When Cu₅Fe (space group Cmmm, No. 65) is calculated with GGA-PBEsol (remark: doubtful: two programs disagree under PBEsol), the magnetization M is 0.45 μB per atom. When CsCl-type CoSi (space group Pm-3m) (+0.5% uniaxial strain along [111]) is calculated with GGA-PBEsol, the magnetization M is 0.24 μB per atom. When Y₂Co₅P₂ (space group P4/mmm, No. 123) (+3% biaxial strain in the (001) plane, other dimensions held) is calculated with MGGAC, the magnetization M is 0.51 μB per atom. We ran r²SCAN on HfCr₂TiN₂ (space group Pm, No. 6) and found that its magnetization M is 0.35 μB per atom. When Rb₂KRuF₆ (space group Fm3̄m, No. 225) is calculated with WC, the magnetization M is 0.10 μB per atom. We ran r²SCAN on Ti₁₇O₄₇ (space group P2/m, No. 10) and found that its magnetization M is 0.41 μB per atom. We ran GGA-PBEsol on RbTlRuF₆ (space group F4̄3m, No. 216) (on the lattice of KTlRuF6) and found that its magnetization M is 0.22 μB per atom. When FeRhCu₂ (space group P4/mmm, No. 123) is calculated with r²SCAN+SOC, the magnetization M is 1.04 μB per atom. When L21 Co₂FeSi is calculated with BEEF-vdW, the magnetization M is 1.38 μB per atom. In the lab, Co2FeSi (Fm-3m) shows a saturation moment per atom of 1.49 μB (bulk). When Ce₂CuO₄ (space group I4/mmm, No. 139) is calculated with GGA-PBEsol, the magnetization M is 0.19 μB per atom. We ran LDA on TaCo (space group Pm3̄m, No. 221) (-1% biaxial strain in the (001) plane) (remark: not the ground state) and found that its magnetization M is 0.00 μB per atom. When CrPt₃ (space group P6₃/mmc, No. 194) is calculated with r²SCAN, the magnetization M is 0.78 μB per atom. As measured, Cr0.25Pt0.75 (Pm-3m) has a saturation moment per atom of 0.63 μB (spontaneous magnetization). We ran LDA on FeGeAl (space group I4mm, No. 107) and found that its magnetization M is 0.28 μB per atom. When V₃S₂Te₄ (space group P3m1, No. 156) (spins ferromagnetic) is calculated with HSE06, the magnetization M is 0.37 μB per atom. We ran GGA-PBEsol on MgCrIn₄Se₈ (space group R3m, No. 160) and found that its magnetization M is 0.25 μB per atom. When Co₇Si (space group Fm3̄m, No. 225) is calculated with SCAN, the magnetization M is 1.37 μB per atom. We ran r²SCAN on MnPt₂Ni₄ (space group C2/m, No. 12) and found that its magnetization M is 1.10 μB per atom. When Pd2CoIn (space group P4/mmm) is calculated with r²SCAN, the magnetization M is 0.49 μB per atom. When CrN (space group I4/mmm, No. 139) (+2% biaxial strain in the (110) plane, other dimensions held) is calculated with GGA-PBEsol, the magnetization M is 0.00 μB per atom. We ran HSE06 on Ag₃VF₇ (space group Cm, No. 8) (on the lattice of Ag3MnF7) and found that its magnetization M is 0.09 μB per atom. We ran rSCAN on Co₃Pt₂ (space group P3̄m1, No. 164) and found that its magnetization M is 1.15 μB per atom. When Ni₅Si (space group Cmmm, No. 65) (+1.6% biaxial strain in the (001) plane) is calculated with OFR2, the magnetization M is 0.20 μB per atom. When Fe (space group Fm3̄m, No. 225) (spins parallel) is calculated with MS-B86bl, the magnetization M is 0.77 μB per atom. When Fe (cubic) is measured, the saturation moment per atom is 2.23 μB. When C₁₆H₂₄Br₄CuN₂ (space group C2, No. 5) is calculated with N12, the magnetization M is 0.02 μB per atom. When Ti₃NbZn₈ (space group P3m1, No. 156) is calculated with GGA-PBEsol, the magnetization M is 0.26 μB per atom. We ran GGA-PBEsol on MnRhAu (space group P4/nmm, No. 129) and found that its magnetization M is 1.23 μB per atom. We ran LDA on Co₂AuCu₂In (space group P3m1, No. 156) (at 16 GPa) and found that its magnetization M is 0.22 μB per atom. We ran GGA-PBEsol on Rh₃Co₄Ag (space group Cm, No. 8) and found that its magnetization M is 0.99 μB per atom. We ran PBEsol+SOC on CaRh₂O₆ (space group P3̄1m, No. 162) and found that its magnetization M is 0.25 μB per atom. When CsCo₂Se₂ (space group I4/mmm, No. 139) is calculated with HSE06, the magnetization M is 0.99 μB per atom. When half-Heusler TbPtSb is calculated with PBEsol+U+SOC, the magnetization M is 1.98 μB per atom. When Ta₂WVSe₈ (space group P3m1, No. 156) is calculated with r²SCAN+rVV10 (remark: doubtful), the magnetization M is 0.08 μB per atom.